Simulation summary

Within Tersoff (force field), quartz (silicon dioxide) (P3221) is found to have a mean atomic volume of 13.7 Å3/atom. In experiments on it, the volume is 12.58 Å³/atom (diffraction).
AlMo3 (Immm) was studied in PET-MAD-S 1.6 (machine-learned potential), where its mean atomic volume equals 15.5 Å3/atom.
Within DFT (PBE), rock-salt TiC (Fm-3m) is found to have a mean atomic volume of 10.1 Å3/atom. In the lab, TiC (Fm-3m) shows a volume of 10.13 Å³/atom (diffraction).
Na4Ta3SbO12 (P-1) was studied in DFT (PBE), where its mean atomic volume equals 12.0 Å3/atom.
indium monoiodide (InI) (Cmcm) was studied in DFT (PBE), where its mean atomic volume equals 39.7 Å3/atom. As measured, it has a volume of 37.35 Å³/atom (diffraction).
Al2BiLa3O12Sc2 (P-4) was studied in DFT (PBEsol), where its mean atomic volume equals 11.8 Å3/atom.
Rb2B2SeS5 (P21) was studied in PET-MAD-S 1.6+D3(BJ) (machine-learned potential), where its mean atomic volume equals 23.2 Å3/atom.
AsBe2Ge2P3 (Pm) was studied in PET-OMat-S (machine-learned potential), where its mean atomic volume equals 18.4 Å3/atom.
Within PBE+D3(BJ), Hf3S5Se (R3) is found to have a mean atomic volume of 22.0 Å3/atom.
Within PBE+D3(BJ), ZrSSe (R3m) is found to have a mean atomic volume of 22.8 Å3/atom.
Within r2SCAN meta-GGA, antiperovskite Ca3GeN is found to have a mean atomic volume of 22.0 Å3/atom. Experimentally, Ca3GeN (Pm-3m) has a volume of 21.53 Å³/atom (diffraction).
Within PET-OMat-S+D3(BJ) (machine-learned potential), WZ aluminium arsenide is found to have a mean atomic volume of 22.8 Å3/atom. Experimentally, AlAs (F-43m) has a volume of 22.67 Å³/atom (diffraction).
C3GeSi3Sn (R3m) was studied in DFT (PBEsol), where its mean atomic volume equals 13.8 Å3/atom.
Within PBE+D3(BJ), HfS4Zr (P2/m) is found to have a mean atomic volume of 21.7 Å3/atom.
Within DFT (PBEsol), GaBNP (Pmn21) is found to have a mean atomic volume of 11.6 Å3/atom.
WSeS (C2/m) was studied in PBE+D3(BJ), where its mean atomic volume equals 18.7 Å3/atom.